Within revTPSS, vacancy-ordered double perovskite cesium tellurium iodide is found to have a volume per atom of 46.9 Å^3/atom.
inverse spinel nickel ferrite (Imma) was studied in r2SCAN+U, where its magnetic moment per atom equals 0.29 μB/atom. Experimentally, NiFe2O4 (spinel, Fd-3m) has a saturation moment per atom of 0.329 μB (low temperature).
jacobsite (manganese ferrite) was studied in rVV10, where its magnetic moment per atom equals 0.71 μB/atom. Experiment gives it a saturation moment per atom of 0.714 μB (spinel).
Within rVV10, GdRh intermetallic (Pm-3m) is found to have an E_f of -0.81 eV/atom. Experiment gives it a formation enthalpy of -140 kJ/mol (298 K, high temperature calorimetry).
lutetium (Lu) (P63/mmc) was studied in r2SCAN, where its spin moment of lutetium equals 0.33 Bohr magnetons.
Within r2SCANh, sodium aluminum germanide (NaAlGe) (P4/nmm) is found to have a volume per atom of 21.1 Å^3/atom. Experimentally, it has a volume of 21.46 Å³/atom (diffraction).
Within LAK, roquesite (copper indium sulfide) is found to have a cell length a of 5.614 Å and a c-axis lattice parameter of 11.332 Å. In experiments on it, a = 5.545, c = 11.08 Å (chalcopyrite, 300 K).
Within r2SCAN+D3, CaSi2B2O8 (Pnma) is found to have an E_f of -3.02 eV/atom.
orthorhombic SZO (Pnma) was studied in vdW-DF3-opt2, where its cell length a equals 5.837 Å, its lattice constant b equals 8.200 Å and its c-axis lattice parameter equals 5.785 Å. As measured, it has a = 5.817, b = 8.205, c = 5.796 Å (quoted experiment, on the paper's own axes).
beta-silver telluride was studied in PBEsol, where its E_f equals -0.04 eV/atom. Experimentally, it has a formation enthalpy of -36 kJ/mol (298.15 K).
cesium lutetium selenide (CsLu7Se11) (Cmce) was studied in PBE, where its E_f equals -1.79 eV/atom.
Within HSE06+D3, lanthanum sulfide (La3S4) (I-43d) is found to have an effective isotropic shear modulus μ of 37.3 GPa, a polycrystalline Young's modulus E of 98.7 GPa, an isotropic Poisson's ratio of 0.323, a second-order elastic constant C11 of 141 GPa, a second-order elastic constant C12 of 68.8 GPa and a second-order elastic constant C13 of 68.8 GPa.
Within optB86b-vdW, celestine (SrSO4) (Pnma) is found to have a volume per atom of 12.8 Å^3/atom. Measurements on it find a volume of 12.83 Å³/atom (diffraction).
Within optB88-vdW, alpha-MoO3 (Pnma) is found to have a cell length a of 14.149 Å, a lattice constant b of 3.706 Å and a c-axis lattice parameter of 3.918 Å. Measurements on it find a = 13.864, b = 3.698, c = 3.958 Å (powder X-ray diffraction, on the paper's own axes).
Within LDA, thiospinel CuV2S4 is found to have an E_f of -0.87 eV/atom.
K2Sn2S5 (C2/c) was studied in HSE06, corrected for spin-orbit coupling, where its theoretical electronic band gap equals 2.41 eV. When it is measured, the band gap is 2.36 eV (monoclinic).